Calculated properties

IrTe2 (C2/m), (010) surface, 6.0 Å film by PBEsol -> WF 5.0 eV; vs measured: IrTe2 (P-3m1): work function = 5.3 eV (single crystal, (001) face, 298 K, photoemission secondary-electron edge)
WC-type NbN (P-6m2), (11-20) surface, 10.3 Å film by PBE -> WF 4.0 eV; vs measured: NbN (phase not stated): work function = 3.92 eV
Al$_{3}$Li (I4/mmm), (100)-oriented surface, 12.1 Å thin film by PW91 -> WF 4.1 eV
Al$_{2}$Ga (C2/m), (100)-oriented surface, 21.1 Å thin film by PBE -> WF 3.9 eV
TiS2, In substituting for Ti in a sheet, 1 in 12 by PBE -> WF 6.1 eV
NbYSe$_{4}$ (P2/m), isolated sheet, 2L by PBE+D3(BJ) -> WF 5.7 eV
RhSi (P2$_{1}$/c), (010)-oriented surface, 6.9 Å thin film by PBE -> WF 4.6 eV
Mo$_{3}$W$_{4}$ (I4/mmm), (110)-oriented surface, 11.1 Å thin film by PBEsol -> WF 4.7 eV
marcasite FeTe$_{2}$ (Pnnm), (001)-oriented surface, 7.7 Å thin film by PBEsol (remark: doubtful) -> WF 4.8 eV
AuPd, (110)-oriented slab, ~10 Å thick ({100} of the parent cubic lattice), outermost Au replaced by Pt by PBEsol (remark: doubtful) -> WF 5.5 eV
AlSc$_{3}$, (111)-oriented slab, approximately 10 Å thick, with Mg on the outermost Sc sites by PBE -> WF 4.0 eV
PtIr$_{3}$ (Pmmn), (010)-oriented surface, 7.7 Å thin film by PBEsol -> WF 5.7 eV
NbTaC$_{2}$ (P$\bar{6}$m2), (11$\bar{2}$0)-oriented surface, 5.5 Å thin film by LDA -> WF 4.4 eV
NiCoSi$_{4}$ (P4/mmm), (101)-oriented surface, 12.3 Å thin film by PBE -> WF 4.8 eV
hcp Ru (P6$_{3}$/mmc), (0001)-oriented surface, 4.3 Å thin film by PBE -> WF 5.0 eV; vs measured: work function = 5.4 eV ((0001) face)
Pt2GeSi (Pmn21), (100) surface, 5.4 Å film by PBE -> WF 4.7 eV
FeSe (P4/nmm), isolated sheet, 3L by LDA (remark: doubtful) -> WF 4.6 eV; vs measured: FeSe (P4/nmm): work function = 5.05 eV (on the (001) face, by laser photoemission, on a cleaved crystal)
HfTiS2Se2 (Pm), sheet, 2 layers by WC (remark: doubtful) -> WF 5.5 eV
CoRuSi$_{4}$ (C2/m), (110)-oriented surface, 10.7 Å thin film by PBE -> WF 4.8 eV
SnTiSe$_{4}$ (P2/m), isolated sheet, number of layers: 1 by r2SCAN+rVV10 -> WF 5.8 eV
D022 Al$_{3}$Nb (I4/mmm), (100)-oriented surface, 5.7 Å thin film by PBEsol -> WF 4.4 eV
GaHf (P$\bar{6}$m2), (11$\bar{2}$0)-oriented surface, 10.9 Å thin film by r2SCAN -> WF 3.2 eV
Ga$_{2}$PSb (R$\bar{3}$m), (11$\bar{2}$0)-oriented surface, 5.6 Å thin film by RPBE+D3 -> WF 4.1 eV
B1 AlAs, (001)-oriented surface, 15.9 Å thin film by r2SCAN -> WF 4.8 eV